* Ca₂STe in R3̄m: PBEsol+D3(BJ) cell volume per atom 25.6 Å³/atom
* Pt₃Pd₆TlCd₂ in C2/m: HSE06 electronic density of states near the Fermi level (within about 0.4 eV) 0.509 states/eV per atom
* NbAsS in Immm: HSE06 cell volume per atom 17.2 Å³/atom
* Rb₂HgSiSe₄ in I4̄2m: BLYP formation enthalpy -0.90 eV atom⁻¹
* Pb₅C₄Ge in Cm: r2SCAN mean first-shell distance at the Pb site 2.330 Å
* BaSbO₃ in R3, lattice fixed to that of BaBiO₃: HSE06 lowest optical-branch frequency at the BZ center (negative for an imaginary mode) -116.7 cm^-1
* VMoSi₄C₆ in P3m1: r2SCAN lowest optical-branch frequency at the BZ center (negative for an imaginary mode) 83.91 cm^-1
* BaCaSbF in P4/nmm, lattice fixed to that of BaCaAsF: r2SCAN computed electronic band gap 1.34 eV
* ε-Ti₂N in P4₂/mnm: LDA electronic density of states near the Fermi level (within about 0.2 eV) 0.480 states/eV per atom
* Sc₄RuIr₃ in I4/mmm: PET-OMat-S (machine-learned potential) (remark: without LO-TO splitting) ω_max(Γ) 339 cm^-1
* BaSnF₆ in R3̄m, uniaxial [112̄0] strain of -1%: r2SCAN computed electronic band gap 6.11 eV
* Cr₂RuIr₅ in I4/mmm: PBEsol formation enthalpy -0.18 eV atom⁻¹
* Ti₂TaBi in P4/mmm: TPSS cell volume per atom 18.7 Å³/atom
* NaAlSi in P6₃/mmc: PET-OMat-S+D3(BJ) (machine-learned potential) formation enthalpy 0.04 eV atom⁻¹
* L12 Ni3Sn in Pm-3m, +1.5% biaxial strain in the (001) plane: revTPSS cell volume per atom 12.5 Å³/atom [measured: unstrained Ni3Sn (Pm-3m): volume 13.03 Å³/atom (diffraction)]
* Cd₃HgS₃Te in Cm: SOGGA11 (remark: doubtful) orientationally averaged effective hole mass (harmonic average) 0.390 mₑ
* Na₂PbCdCl₆ in R3, uniaxial [11̄00] strain of +1%: PBEsol lowest optical-branch frequency at the BZ center (negative for an imaginary mode) 59.37 cm^-1, mean clamped-ion dielectric constant 3.503, long-wavelength refractive index n∞ averaged over polarisation directions 1.872
* La₂GaAl in R3m: r2SCAN+D3(BJ) bulk modulus 33 GPa
* Ra₂LaSbO₆ in R3̄, lattice fixed to that of Ra₂LaBiO₆: HSE06 computed electronic band gap 5.06 eV
* TaNb₂Au₃ in P4/mmm: vdW-DF-cx electronic density of states near the Fermi level (within about 0.2 eV) 0.791 states/eV per atom
* LaAu2Si2 in I4/mmm: PBEsol formation enthalpy -0.72 eV atom⁻¹
* V₄SiSnC₂ in P6̄m2: r2SCAN electronic density of states near the Fermi level (within about 0.2 eV) 0.683 states/eV per atom
* SiP in P3̄m1, (0001) biaxial strain, ε = +1%: r2SCAN+D3(BJ) lattice strain perpendicular to the (0001) planes -0.906 %
* MnPt₈ in I4/mmm: PBEsol bulk modulus 269 GPa
* Ni₆Au₃ZnCu₂ in C2/m: PET-OMat-S (machine-learned potential) bulk modulus 168 GPa
* NbCo₄Ag in F4̄3m: PET-OMat-S (machine-learned potential) longitudinal wave speed cL in a polycrystal 5.292 km s⁻¹, transverse sound velocity vt of the polycrystalline aggregate 2.743 km s⁻¹, Debye temperature from elastic constants 390.8 K
* LiCuZnSnS₂Se₂ in P1: r2SCAN cell volume per atom 22.0 Å³/atom
* CdCuO₂ in I4̄2d: r2SCAN (remark: without LO-TO splitting) ω_max(Γ) 457 cm^-1
* Y₃NiIn₂Al₃ in P6̄2m: PBEsol electronic density of states near the Fermi level (within about 0.2 eV) 0.345 states/eV per atom, modulus of rigidity (Hill average) 55.88 GPa, modulus of elasticity (Hill average) 137.1 GPa, single-crystal elastic constant C11 140.8 GPa, single-crystal elastic constant C12 48.83 GPa, single-crystal elastic constant C13 59.04 GPa
* KMg4Bi3 in P4/mmm: PBEsol (remark: doubtful) average electron effective mass 0.05 mₑ
* SrIrIn₂ in Cmcm: r2SCAN a-axis length 4.388 Å, cell length b 11.08 Å, unit-cell edge length c 7.987 Å, crystal density 8.714 g cm⁻³, average distance from each atom to its closest neighbor 2.857 Å, mean nearest-neighbour (NN) distance of iridium for a coordination number of 9 2.931 Å [measured: a = 4.348, b = 11.026, c = 7.986 Å (powder, X-ray diffraction, on the paper's own axes)]
* Zr₄AlGe in I422: SCAN+rVV10 computed electronic band gap 0.00 eV